ScGa (Cmcm): calculated and measured properties

### Volume
| source | value | notes |
|---|---|---|
| a learned potential, on a structure that the potential relaxed and DFT didn't, by a learned potential, on a structure that it relaxed and DFT didn't | 19.85 Å³/atom | calculated |
| experiment | 19.98 Å³/atom | diffraction |